{"compound": "HoFeC2", "space_group": "Amm2", "method": "DFT (r2SCAN)", "volume [Å³ per atom]": 12.1}
{"compound": "potassium tin telluride K₂SnTe₅", "space_group": "I4/mcm, No. 140", "method": "r2SCAN+rVV10", "volume [Å³ per atom]": 34.4}
{"compound": "strontium magnesium tin nitride SrMg₃SnN₄", "space_group": "Cm, No. 8", "method": "DFT (r2SCAN)", "volume [Å³ per atom]": 14.1}
{"compound": "CaPtZn2", "space_group": "Cmcm", "method": "DFT (r2SCAN)", "volume [Å³ per atom]": 18.8}
{"compound": "InSb2Se3", "space_group": "C2/m", "method": "hybrid DFT (HSE06)", "volume [Å³ per atom]": 30.5}
{"compound": "cesium zinc fluoride Cs₂Zn₃F₈", "space_group": "Cmmm, No. 65", "method": "DFT (r2SCAN)", "volume [Å³ per atom]": 14.3}
{"compound": "strontium tin oxide SrSn₂O₅", "space_group": "Cmce, No. 64", "method": "DFT (r2SCAN)", "volume [Å³ per atom]": 13.7}
{"compound": "cesium thulium mercury sulfide CsTmHgS₃", "space_group": "Cmcm, No. 63", "method": "r2SCAN+rVV10", "volume [Å³ per atom]": 27.5}
{"compound": "Ti₅Si₃N", "space_group": "P6₃/mcm, No. 193", "method": "DFT (r2SCAN)", "volume [Å³ per atom]": 13.6}
{"compound": "lithium nickel oxide LiNiO₂", "space_group": "C2/m, No. 12", "method": "DFT (r2SCAN)", "volume [Å³ per atom]": 8.3}
{"compound": "CdGa₄P₄S", "space_group": "R3m, No. 160", "method": "HSE06+D3", "volume [Å³ per atom]": 20.5}
{"compound": "calcium titanium oxide Ca₂TiO₄", "space_group": "Pbca, No. 61", "method": "hybrid DFT (HSE06)", "volume [Å³ per atom]": 12.3}
{"compound": "scandium copper silicide Sc₂Cu₃Si", "space_group": "P6₃/mmc, No. 194", "method": "DFT (r2SCAN)", "volume [Å³ per atom]": 14.7}
{"compound": "CdZnSi₂As₄", "space_group": "I4̄, No. 82", "method": "r2SCAN+rVV10", "volume [Å³ per atom]": 22.4}
{"compound": "lanthanum copper indium sulfide La₂CuInS₅", "space_group": "Pnma, No. 62", "method": "hybrid DFT (HSE06)", "volume [Å³ per atom]": 21.5}
{"compound": "magnesium beryllium nitride MgBe₂N₂", "space_group": "P3̄m1, No. 164", "method": "DFT (r2SCAN)", "volume [Å³ per atom]": 7.6, "experiment": "volume 7.70 Å³/atom (diffraction)"}